Calculated properties

| Compound | Symmetry | System | Theory | V/N [Å³/atom] | expt. |
|---|---|---|---|---|---|
| CuGaHfTiO6 | R3 | - | PBE | 11 | - |
| B1 AlN | - | (111) biaxial strain, ε = -1.6% | PET-MAD-S 1.6 (machine-learned potential) | 8 | unstrained AlN (P63mc): volume = 10.43 Å³/atom (diffraction) |
| Zn₅S₃Se₂ | Cm, no. 8 | - | MACE-MPA-0 (machine-learned potential) | 22 | - |
| CdSn₂ZnO₄ | P4/nmm, no. 129 | - | r²SCAN+D3(BJ) | 15 | - |